Computed values

At the r²SCAN level, the (103) face of CaCo₂Si₂ (space group No. 139) (nonmagnetic calculation) shows a work function of 3.85 eV. At the HSE06, as a correction to r²SCAN+rVV10 level, the (001) face of NbO(AsO₄) (space group No. 85) shows a HSE06 ionisation potential (IP) of 10.44 eV. According to r²SCAN+rVV10, Ba2MgH6 (space group Fm-3m) has a calculated density of 3.89 g cm⁻³, a decomposition energy (negative if stable) of 29 meV atom⁻¹ and a cohesive energy (E_coh) of 2.82 eV/atom. According to PBEsol, LaHf₂N₃ (space group No. 164) has a calculated density of 11.38 g cm⁻³, a decomposition energy (negative if stable) of -19 meV atom⁻¹ and a DOS at the Fermi level of 0.27 per eV per atom. According to r²SCAN, AlGe₁₄P (space group No. 6) has an E_f of -0.06 eV/atom. According to r²SCAN, the (011) face of TaPd₃ (space group No. 59) has a work function of 4.69 eV. At the PBEsol, at the ground state's structure level, CaLuYO4 (space group Pnma) shows an estimated depth of the Ce³⁺ 5d level below the conduction band edge of 0.19 eV. At the r²SCAN level, interstitial He in NiIrP6 (space group Pn-3) shows an interstitial helium binding energy of -0.14 eV, a change in cell volume induced by one extra helium atom of 0.9 Å3 and a net spin moment change of the simulation cell after inserting one helium atom of 0.02 μ_B. At the r²SCAN level, Na₄Mo₃Te₅ (space group No. 14) shows a rigidity modulus of 12 GPa and a Young's modulus of 31 GPa. At the HSE06 level, YCu₂ScTeSe₃ (space group No. 186) shows a calculated direct gap E_g^dir of 1.89 eV, a calculated band-gap energy (incl. SOC) of 1.11 eV, a calculated density of 5.46 g cm⁻³ and a decomposition energy (negative if stable) of 32 meV atom⁻¹. At the a hybrid's calculation of manganese's light (HSE06 ΔSCF on r²SCAN+U's structure, scaled to measurement) level, Ca6ZrO8 (space group Fm-3m) shows a luminescence energy of divalent manganese of 2.1 eV. At the PBEsol level, Mo₂Pd (space group No. 11) shows a net magnetization of 0.00 μ_B/atom. According to PBEsol, the (101̄2) face of Ta₄GeC₃ (space group No. 194) has a surface energy σ of 2.35 J m⁻². At the r²SCAN level, Ag₄(SO₄)Te (space group No. 198) shows an ion-clamped dielectric constant (r²SCAN) of 6.35. At the rev-vdW-DF2 level, PbS₃ (space group No. 113) shows a calculated VBM–CBM gap of 0.51 eV. According to r²SCAN, the (100) surface of Os4TlSb12 (space group Im-3) has a surface energy σ of 0.75 J m⁻². At the r²SCAN level, ordered Ga₀.₅Al₀.₅N (space group No. 216) shows a K_0 of 204 GPa. At the r²SCAN level, Ba₂Sr₄Y₃W₆N₁₈ (space group No. 71) shows a K_0 of 151 GPa. According to r²SCAN, a neutral vacancy on the Pt sublattice in Pt₃Sn₂ (space group No. 63) has a change in net spin moment caused by a single vacancy of 0.00 μ_B. According to r²SCAN, Hf12Ti35Re (space group Amm2) has an E_f of 0.03 eV/atom. At the r²SCAN+rVV10 level, the (101̄0) face of OsIr₂ (space group No. 151) shows a surface energy σ of 3.75 J m⁻². At the r²SCAN level, CsCdAs (space group P63/mmc) shows a cell volume per atom of 35.2 A^3/atom. At the r²SCAN level, Nb₆RhGa (space group No. 200) shows a K_0 of 192 GPa. According to r²SCAN, Li₂GaRhTi₂O₈ (space group No. 36) has a net magnetization of 0.00 μ_B/atom.